With AM05, we obtain for cubic gallium tantalate (space group F-43m, #216) an average high-frequency dielectric constant of 2.324, a directionally averaged long-wavelength refractive index of 1.524 and a birefringence Δn (ne − no) of 0.000.
With LDA, we obtain for cubic CsRbV2N4 (cesium rubidium vanadium nitride) (space group F-43m, #216) a calculated bandgap energy of 0.5 eV.
Calculations on trigonal BaIrPdO6 (barium iridium palladium oxide) (space group P312, #149) with MACE-MPA-0 (machine-learned potential) yield a volume of 16 Å³ per atom.
Calculations on ZrPtNi4 (space group F-43m) (at 5 GPa) with HSE03 yield a density of states N(E) averaged over approximately EF ± 0.2 eV of 0.618 states/eV per atom.
With PBEsol, we obtain for Au2Al2SSe3 (space group C2) a Voigt–Reuss–Hill shear modulus of 13.70 GPa, an isotropic Young's modulus in the Voigt–Reuss–Hill (VRH) scheme of 36.88 GPa, a ν (Hill average) of 0.346, a vL (polycrystal) of 2.961 km s⁻¹ and a transverse wave speed cT in a polycrystalline solid of 1.436 km s⁻¹.
With PBEsol, we obtain for tetragonal Sr2SeH2 (space group I4/mmm, #139) a bulk modulus of 44 GPa.
Calculations on B1 zinc telluride with PBEsol (remark: doubtful) yield an average Fermi velocity of 6.783 10⁵ m/s.
Calculations on tetragonal Au2In2BiSb (gold indium bismuth antimonide) (space group P-4m2, #115) with PET-OMat-S (machine-learned potential) yield an elastic constant C44 of 6.19 GPa, a ν (Hill average) of 0.439, a vL (polycrystal) of 2.683 km s⁻¹, a transverse wave speed cT in a polycrystalline solid of 0.886 km s⁻¹ and a Debye temperature ΘD from the average sound velocity of 100.5 K.
Calculations on orthorhombic Ca2BiSb2 (calcium bismuth antimonide) (space group Immm, #71) (+2.4% biaxial strain in the (100) plane, other dimensions held) with rev-vdW-DF2 yield a density of states N(E) averaged over approximately EF ± 0.2 eV of 0.475 states/eV per atom, a strain energy of 9.794 meV atom⁻¹ and an average in-plane stress (tensile positive) of 1.937 GPa.
Calculations on Bi2O2Te (space group I4/mmm) (-1.6% biaxial strain in the (110) plane) with PBEsol (remark: without LO-TO splitting) yield a highest optical phonon frequency at Γ of 417 cm^-1.
Measurements on CuCNS (Pbca) find a volume of 16.53 Å³/atom (diffraction). Calculations on 3R β-CuCNS (space group R3m) with LDA yield a volume of 16 Å³ per atom.
Calculations on hexagonal Ba-Rh-Al compound BaRh3Al2 (space group P6/mmm, #191) with PBEsol yield a formation energy from the elements of -0.7 eV per atom.